Calculations on monoclinic Sc4In3YN8 [Pm] (-0.8% (001) biaxial strain) with PET-MAD-S 1.6 (machine-learned potential) yield an energy relative to the unstrained structure of 2.116 meV atom⁻¹ and a mean biaxial stress (tension positive) of -3.527 GPa.

Calculations on monoclinic Ga2AlBAs4 [Pm] (at p = 1.5 GPa) with GFN1-xTB (tight binding) yield a volume per atom of 19.9 Å3/atom.

Calculations on trigonal InGa3Se4 [P3m1] with PBE+D4 (remark: doubtful: it includes the strain energy of another functional's geometry) yield a formation enthalpy of -0.51 eV/atom.

Calculations on hexagonal Mg14AlBi [P-6m2] with PBE yield an electronic density of states near the Fermi level (within about 0.4 eV) of 0.418 states/eV per atom.

With PBE, we obtain for monoclinic YGaO3 [C2/m] (remark: doubtful) a direction-averaged hole mass mh (harmonic mean) of 1.957 m0.

With LDA, we obtain for HfTiO4 [Pc] (remark: doubtful: it includes the strain energy of another functional's geometry) a formation enthalpy of -3.71 eV/atom. Experimentally, HfTiO4 (orthorhombic alpha-PbO2 type, disordered, Pbcn) has a formation enthalpy of -2034 kJ/mol (powder, 298 K, oxide-melt solution calorimetry with tabulated oxide enthalpies).

Calculations on trigonal MgZnO2 [P-3m1] (-2.4% strain applied along the [11-20] axis) with LDA yield a direction-averaged hole mass mh (harmonic mean) of 1.163 m0.

With r2SCAN, we obtain for ScInGa2O6 [R3] (remark: doubtful) a direction-averaged hole mass mh (harmonic mean) of 1.875 m0.

With HSE06, we obtain for CuAu-I ordered InGaAs2 a theoretical smallest valence-to-conduction band gap at the same k-point of 0.448 eV. When Ga0.5In0.5As (alloy, F-43m) is measured, the band gap is 0.72 eV (polycrystal, 300 K, direct, n = 5e16 to 2.5e18 cm-3, photoconductivity).

Calculations on HgH2 [P42/mnm] with HSEsol yield a theoretical smallest valence-to-conduction band gap at the same k-point of 3.234 eV.

Calculations on moissanite-6H (SiC) (+0.5% strain applied along the [11-20] axis) with HSE06@PBE yield a theoretical smallest valence-to-conduction band gap at the same k-point of 4.149 eV. Experiment gives unstrained SiC (cubic, F-43m) a smallest direct gap of 6.0 eV (300 K).

Calculations on gray As [R-3m] with LDA yield a volume per atom of 20.4 Å3/atom. In the lab, As (R-3m) shows a volume of 21.52 Å³/atom (299 K, diffraction).

With PBE, we obtain for marcasite-type OsAs2 a volume per atom of 17.4 Å3/atom. In experiments on it, the volume is 16.82 Å³/atom (diffraction).

Calculations on orthorhombic BaI2 [Pnma] with PBEsol (remark: without LO-TO splitting) yield a highest Γ-point phonon frequency of 122 1/cm.

Calculations on SiGe [P3m1] with GFN1-xTB (tight binding) yield a volume per atom of 23.1 Å3/atom.

Calculations on paraelectric SbSI [Pnma] with SevenNet-l3i5+D3(BJ) (machine-learned potential) yield a volume per atom of 28.9 Å3/atom. Measurements on SbSI (Pnma) find a volume of 29.73 Å³/atom (diffraction).